beta-MoB(001), 6.1 Å thick by WC -> mean density of states in a window of roughly ±0.2 eV centred on EF 0.679 states/eV per atom
Bi2Ti4O11 [#12], Sb(Bi), site fraction 1/4 by DFT (PBE) -> unit-cell edge length a 14.96 angstrom, lattice parameter b 3.787 angstrom, c-axis length 10.38 angstrom, mean distance between the dopant and its 5 nearest neighbours 2.366 angstrom, relative variation of the volume per atom 0.539 %
K5Cl3Br2(100) [#12], 6.6 Å thick by PET-MAD-S 1.6 (machine-learned potential) -> surface energy σ 0.45 J m-2
PdSn4(001) [#68], 9.8 Å thick by DFT-LDA -> mean density of states in a window of roughly ±0.2 eV centred on EF 0.616 states/eV per atom
HfTiO4(100) [#113], 7.0 Å thick by DFT-LDA -> ionisation energy 7.86 eV
TiNi2AuZn2(110) [#99], 4.2 Å thick by DFT (PBE) -> average nearest-neighbor distance 2.483 angstrom, geometric slab thickness excluding atomic radii 2.761 angstrom, minimum atomic pair distance r_min 2.356 angstrom
IrRhAl2 [#123], neutral V(Ir), 32 atoms per supercell, pure elements as reference by DFT (PBEsol) -> formation energy 1.63 eV
KSrVO4 [#62] by rSCAN (remark: doubtful: it includes the strain energy of another functional's geometry) -> E_form -2.84 eV atom⁻¹
KNa2Nb3S9 [#156] by DFT (PBE) (remark: doubtful: the cell and its end members may not have kept one structure) -> excess enthalpy over a mechanical mixture of R3m KNbS3 and R3m NaNbS3 0.712 meV per atom
Sb2Se2Te [#160], 2D sheet, thickness of 3 layers by r2SCAN+rVV10 (remark: doubtful) -> ionisation energy 4.35 eV
ZnSnN2(11-20) [#187], 3.6 Å thick by PBE+D3 -> workfunction 4.43 eV; vs lab value: ZnSnN2 (Pna21): work function = 4.04 eV (film, (001) face, UPS)
Ag3Br2I [I4/mmm], (110) surface, 5.8 Å film by PBE+D3 -> calculated band gap Eg 1.71 eV
VSe(10-10) [#194], 12.7 Å thick by DFT (PBEsol) -> average nearest-neighbor distance 2.499 angstrom, geometric slab thickness excluding atomic radii 11.53 angstrom, minimum atomic pair distance r_min 2.439 angstrom
InGaBi2 [#166] by DFT (PBE) -> cell volume per atom 29.1 Å3/atom
LaAsO3(001) [#11], 18.2 Å thick by DFT (PBEsol) (remark: doubtful: it includes the strain energy of another functional's geometry) -> surface energy σ 0.58 J m-2
BaPbZr2O6 [#38], neutral Ba(i), 30-atom simulation cell by DFT (PBEsol) -> largest host-atom relaxation distance 3.257 angstrom
BaSrTi2O6 [P4mm] by HSEsol -> calculated widest DOS gap near the Fermi level EF 3.259 eV, calculated HOMO-LUMO energy gap ΔEHL 3.259 eV; vs lab value: Ba0.5Sr0.5TiO3 (alloy, Pm-3m): optical gap = 3.2 eV (film, spin-coated at 8000 rpm on Si, annealed at 850 C, Tauc plot from reflectance)
Ga4AsSb3 [#38], neutral As(Sb) (site 1 of 2), 32-atom simulation cell by DFT (PBEsol) -> calculated HOMO-LUMO energy gap ΔEHL 0.000 eV
InGaZnO4 [#160], neutral V(In), 28-atom simulation cell by PBE+D3 -> net spin magnetic moment per cell 3 μ_B, maximum local spin moment 0.528 μ_B
A-La2O3, ε_biaxial = +1%, strain plane (0001) by HSE06@PBE -> calculated widest DOS gap near the Fermi level EF 5.518 eV, calculated HOMO-LUMO energy gap ΔEHL 5.518 eV; vs lab value: unstrained La2O3 (P-3m1): band gap = 6.0 eV (indirect, approximate)
In2GaAlAs4 [R3m], neutral In vacancy (site 2 of 2), 32-atom cell, from the pure elements by PET-OMat-S (machine-learned potential) -> formation energy 2.82 eV
Cd6S5Se [#8] by DFT (PBEsol) -> unit-cell edge length a 15.34 angstrom, lattice parameter b 4.159 angstrom, c-axis length 9.887 angstrom, density 4.986 g/cm^3, average nearest-neighbor distance 2.532 angstrom, β angle of the conventional unit cell 105.2 °
WC-type NbN, Ta(Nb), site fraction 1/18 by r2SCAN meta-GGA -> unit-cell edge length a 2.952 angstrom, c-axis length 2.877 angstrom, mean distance between the dopant and its 6 nearest neighbours 2.216 angstrom, relative variation of the volume per atom -0.032 %
MgZnO2 [#59], N(O) (next to 2 Mg and 4 Zn), -2% (010) epitaxial strain, dopant fraction 1/16 by PBE+D3 -> net spin magnetic moment per cell 1 μ_B, maximum local spin moment 0.433 μ_B
ZrMoN2 [#187] by LAK -> mean density of states in a window of roughly ±0.4 eV centred on EF 0.380 states/eV per atom
GaAlS3 [#161], neutral V(S), 40 atoms per supercell, pure elements as reference by MACE-MPA-0+D3(BJ) (machine-learned potential) -> formation energy 2.60 eV
In4Te3 [#166], Pb(In) (next to 6 Te), site fraction 1/16 by r2SCAN meta-GGA -> mean density of states in a window of roughly ±0.4 eV centred on EF 0.389 states/eV per atom
ZrSi5N8 [I-4], neutral N vacancy (next to 3 Si), 28-atom cell, from the pure elements by DFT (PBEsol) -> formation energy 4.88 eV
ScInGaAlS6 [R3] by MACE-MPA-0 (machine-learned potential) -> E_form -0.94 eV atom⁻¹
Fe5Ni [#65] by DFT (PBE) -> E_form 0.01 eV atom⁻¹
Cd2ZnCl6 [C2/m], sheet, 1 layer by HSE06@PBE -> calculated band gap Eg 5.39 eV
Cu3Ga [#194], neutral Cu(Ga), 24-atom simulation cell by r2SCAN meta-GGA (remark: doubtful) -> mean density of states in a window of roughly ±0.4 eV centred on EF 0.298 states/eV per atom